Computed values

r2SCAN run on AlCNb2 MAX phase [No. 194], silver incorporated on the aluminum sublattice (Ag_Al), 12.5% Ag doping finished: unit-cell parameter a = 3.111 Å, unit-cell edge length c = 14.02 Å, doped-site bond distance d_avg, averaged over the 12 nearest neighbours = 3.014 Å, ΔV/V (per-atom volumes) = 0.970 %
r2SCAN+D3(BJ) run on 2H-MoSe2, sodium incorporated on the molybdenum sublattice (Na_Mo), 1 in every 8 substituted finished: unit-cell parameter a = 3.344 Å, unit-cell edge length c = 13.03 Å, doped-site bond distance d_avg, averaged over the 6 nearest neighbours = 2.693 Å, ΔV/V (per-atom volumes) = 2.732 %
r2SCAN run on S4SbSc6 [No. 11] finished: unit-cell parameter a = 3.766 Å, lattice constant b = 18.68 Å, unit-cell edge length c = 6.342 Å
HSE06 run on post-perovskite MgGeO3 [Cmcm], Si substituting for O (4-fold site), 1 in 30 finished: unit-cell parameter a = 2.823 Å, lattice constant b = 9.681 Å, unit-cell edge length c = 7.152 Å, doped-site bond distance d_avg, averaged over the 4 nearest neighbours = 2.211 Å, ΔV/V (per-atom volumes) = 7.581 %
r2SCAN run on HfS2Se2Ta, titanium incorporated on the hafnium sublattice (Ti_Hf) in a sheet, 1 in every 6 substituted finished: unit-cell parameter a = 3.551 Å, lattice constant b = 6.177 Å, thickness between the outermost atoms = 3.191 Å, doped-site bond distance d_avg, averaged over the 6 nearest neighbours = 2.546 Å, relative variation of the area per atom = -0.575 %
r2SCAN run on cubic O3Y2 [No. 206], tantalum incorporated on the yttrium sublattice (Ta_Y) (site 1 of 2), 1 in every 16 substituted finished: unit-cell parameter a = 10.57 Å, doped-site bond distance d_avg, averaged over the 6 nearest neighbours = 2.108 Å, ΔV/V (per-atom volumes) = -1.201 %
r2SCAN run on Mn3RhTi4 [No. 47], rhenium incorporated on the manganese sublattice (Re_Mn) (site 1 of 2), 1 in every 12 substituted (remark: doubtful) finished: unit-cell parameter a = 3.030 Å, lattice constant b = 4.312 Å, unit-cell edge length c = 8.513 Å, doped-site bond distance d_avg, averaged over the 8 nearest neighbours = 2.619 Å, ΔV/V (per-atom volumes) = 1.420 %
r2SCAN+rVV10 run on 1T-PtS2 finished: unit-cell parameter a = 3.548 Å, unit-cell edge length c = 5.210 Å; vs lab value: a = 3.544, c = 5.029 Å (CdI2 type)
HSE06 run on MgO6Ta2 [No. 136], molybdenum incorporated on the magnesium sublattice (Mo_Mg), 1 in every 4 substituted finished: unit-cell parameter a = 4.775 Å, unit-cell edge length c = 9.103 Å, doped-site bond distance d_avg, averaged over the 6 nearest neighbours = 2.131 Å, ΔV/V (per-atom volumes) = 1.291 %
r2SCAN run on Al2B2GaN5 [No. 44], silicon incorporated on the gallium sublattice (Si_Ga), 1 in every 5 substituted (remark: doubtful: the cells may differ in a second way, such as a distortion that only some of them made, so their differences needn't come from the stated change) finished: unit-cell parameter a = 2.935 Å, unit-cell edge length c = 4.169 Å, doped-site bond distance d_avg, averaged over the 4 nearest neighbours = 1.753 Å, ΔV/V (per-atom volumes) = 1.062 %
r2SCAN run on Al6Ir5Rh [No. 65] finished: unit-cell parameter a = 4.232 Å, lattice constant b = 12.70 Å, unit-cell edge length c = 5.972 Å
r2SCAN run on La3Mn2O14Sb3 [No. 166], aluminum incorporated on the manganese sublattice (Al_Mn) (8-fold site), 1 in every 4 substituted finished: unit-cell parameter a = 7.583 Å, unit-cell edge length c = 17.73 Å, doped-site bond distance d_avg, averaged over the 2 nearest neighbours = 1.731 Å, ΔV/V (per-atom volumes) = 0.209 %
r2SCAN run on LuO2Sc [No. 166], sulfur incorporated on the oxygen sublattice (S_O), 6.25% S doping finished: unit-cell parameter a = 3.489 Å, unit-cell edge length c = 18.63 Å, doped-site bond distance d_avg, averaged over the 4 nearest neighbours = 2.482 Å, ΔV/V (per-atom volumes) = 3.196 %
r2SCAN run on NiSiZr [No. 62] finished: unit-cell parameter a = 6.467 Å, lattice constant b = 3.799 Å, unit-cell edge length c = 7.252 Å; vs lab value: a = 6.47, b = 3.815, c = 7.263 Å (quoted from experiment, on the paper's own axes)
r2SCAN run on Au2SbSn [No. 166] finished: unit-cell parameter a = 4.081 Å, unit-cell edge length c = 19.20 Å, calculated density = 11.41 g/cm3, mean nearest-neighbour (NN) spacing = 2.848 Å, shortest nearest-neighbor distance = 2.847 Å
r2SCAN run on Hf5Se4 [No. 87], sulfur incorporated on the selenium sublattice (S_Se), 1 in every 12 substituted finished: unit-cell parameter a = 10.41 Å, unit-cell edge length c = 3.496 Å, doped-site bond distance d_avg, averaged over the 6 nearest neighbours = 2.673 Å, ΔV/V (per-atom volumes) = -0.631 %
r2SCAN run on ordered Mg0.25Cd0.125Zn0.625O [No. 156] finished: unit-cell parameter a = 3.277 Å, unit-cell edge length c = 21.18 Å
r2SCAN run on Si2Ta [No. 153], iron incorporated on the tantalum sublattice (Fe_Ta), 1 in every 9 substituted finished: unit-cell parameter a = 4.726 Å, unit-cell edge length c = 6.544 Å, doped-site bond distance d_avg, averaged over the 10 nearest neighbours = 2.631 Å, ΔV/V (per-atom volumes) = -2.133 %
r2SCAN run on Ir7Rh [No. 225], gold incorporated on the iridium sublattice (Au_Ir) (next to 10 Ir and 2 Rh), 1 in every 28 substituted finished: unit-cell parameter a = 7.693 Å, doped-site bond distance d_avg, averaged over the 12 nearest neighbours = 2.764 Å, ΔV/V (per-atom volumes) = 0.625 %
r2SCAN run on AgCu [No. 129] finished: unit-cell parameter a = 2.864 Å, unit-cell edge length c = 14.02 Å, calculated density = 9.896 g/cm3, mean nearest-neighbour (NN) spacing = 2.620 Å, shortest nearest-neighbor distance = 2.461 Å; vs lab value: AgCu (amorphous): density = 9.75 g/cm³ (metallic glass)
HSE06 run on Mg5SeTe4 [I-4m2] finished: unit-cell parameter a = 4.500 Å, unit-cell edge length c = 31.64 Å, calculated density = 3.684 g/cm3, mean nearest-neighbour (NN) spacing = 2.736 Å, average distance from Se to its 4 nearest neighbors = 2.623 Å
HSE06 run on CdPbS3Sn [No. 156] finished: unit-cell parameter a = 4.072 Å, unit-cell edge length c = 9.928 Å, calculated density = 6.227 g/cm3, mean nearest-neighbour (NN) spacing = 2.839 Å, shortest nearest-neighbor distance = 2.753 Å
r2SCAN+D3(BJ) run on BSeTa [No. 166] finished: unit-cell parameter a = 3.241 Å, unit-cell edge length c = 29.50 Å
r2SCAN run on C3Nb2V2 [No. 160], boron incorporated on the carbon sublattice (B_C) (site 1 of 3), 1 in every 12 substituted finished: unit-cell parameter a = 3.077 Å, unit-cell edge length c = 28.78 Å, doped-site bond distance d_avg, averaged over the 6 nearest neighbours = 2.193 Å, ΔV/V (per-atom volumes) = 0.665 %